Calculated properties

According to WC, ordered NbAs$_{0.5}$P$_{0.5}$ (space group Cm, monoclinic) (under uniaxial strain of +1.6% in the [100] direction) has a calculated bandgap energy of 0.00 eV. According to rev-vdW-DF2, In$_{4}$Ga$_{4}$SSe$_{7}$ (space group Pm, monoclinic) has a calculated bandgap energy of 0.37 eV. At the optB88-vdW level, spinel ZnSc$_{2}$O$_{4}$ shows a calculated bandgap energy of 3.22 eV. According to r2SCAN, CaCl2-type PtO$_{2}$ has a calculated bandgap energy of 0.78 eV. When PtO2 (P-3m1) is measured, the band gap is 1.8 eV (nanostructure, quoted from Jin et al.). At the PBE level, CuIr$_{2}$S$_{4}$ (space group Fd$\bar{3}$m, cubic) (lattice fixed to that of CuCo$_{2}$S$_{4}$) shows a calculated bandgap energy of 0.00 eV. Experiment gives unstrained CuIr2S4 (triclinic charge-ordered low-temperature phase, P-1) a band gap of 0.15 eV (single crystal, infrared reflectance). At the LDA (VWN) level, Cs$_{2}$Te (space group P6$_{3}$/mmc, hexagonal) shows a calculated bandgap energy of 1.38 eV. Experiment gives Cs2Te (Pnma) a band gap of 3.3 eV. According to HSE06, zinc-blende ZnS (space group F-43m) (+1.6% uniaxial strain along [111]) has a calculated bandgap energy of 3.07 eV. Measurements on unstrained ZnS (β, zincblende, F-43m) find a band gap of 3.84 eV. At the PBEsol level, Zr$_{2}$V$_{3}$W$_{4}$Mo (space group Cmm2, orthorhombic) (under uniaxial strain of +3% in the [010] direction) shows a calculated bandgap energy of 0.00 eV. At the PBE level, PdNi$_{9}$Al$_{2}$ (space group P4/mmm, tetragonal) (-2% (001) biaxial strain) shows a calculated bandgap energy of 0.00 eV. According to PBEsol, Au$_{7}$Zn (space group P2/m, monoclinic) (under uniaxial strain of +0.75% in the [010] direction) has a calculated bandgap energy of 0.00 eV. At the PBEsol level, Sb$_{2}$GaP$_{2}$As (space group P3m1, trigonal) shows a calculated bandgap energy of 0.00 eV. According to rSCAN, NaO3Cl (space group P21/m) has a calculated bandgap energy of 5.71 eV. According to GW (G0W0@PBE), Sc3AlN4 (space group Cmmm) has a calculated bandgap energy of 1.00 eV. According to PBEsol, ZrTiN$_{2}$O (space group Cm, monoclinic) (under uniaxial strain of -1.6% in the [100] direction) has a calculated bandgap energy of 1.17 eV. According to LDA, TiMoCo$_{4}$ (space group F$\bar{4}$3m, cubic) (under uniaxial strain of +1.5% in the [111] direction) has a calculated bandgap energy of 0.00 eV. At the PBE level, CoSb$_{3}$ skutterudite (under uniaxial strain of +1% in the [111] direction) (remark: doubtful: the gap is so narrow that the bands may be crossed or inverted) shows a calculated bandgap energy of 0.11 eV. When unstrained CoSb3 (skutterudite, Im-3) is measured, the band gap is 0.23 eV. According to r2SCAN, BaHgS$_{2}$ (space group R$\bar{3}$m, rhombohedral) has a calculated bandgap energy of 2.67 eV. At the optB88-vdW level, WAsBr (space group P$\bar{6}$m2, hexagonal) shows a calculated bandgap energy of 0.00 eV. According to PBEsol, K$_{4}$HfCO$_{6}$ (space group Imm2, orthorhombic) has a calculated bandgap energy of 3.36 eV. At the MS2 level, La$_{2}$ZnTi$_{3}$O$_{10}$ (space group I$\bar{4}$m2, tetragonal) (-0.8% (110) biaxial strain) shows a calculated bandgap energy of 2.50 eV. According to rev-vdW-DF2, NbW$_{2}$Mo$_{3}$ (space group C2/m, monoclinic) (-0.8% (010) biaxial strain) has a calculated bandgap energy of 0.00 eV. According to GW (G0W0@PBE), ScLaAl$_{2}$O$_{6}$ (space group P$\bar{3}$m1, trigonal) has a calculated bandgap energy of 5.07 eV. According to HSE06@PBE, Hf3Ge3N8 (space group C2) has a calculated bandgap energy of 3.02 eV. According to LDA, famatinite Cu$_{3}$SbS$_{4}$ (space group I$\bar{4}$2m, tetragonal) (-1% (001) biaxial strain) has a calculated bandgap energy of 0.00 eV. In the lab, unstrained Cu3SbS4 (famatinite, I-42m) shows a band gap of 0.74 eV (298 K).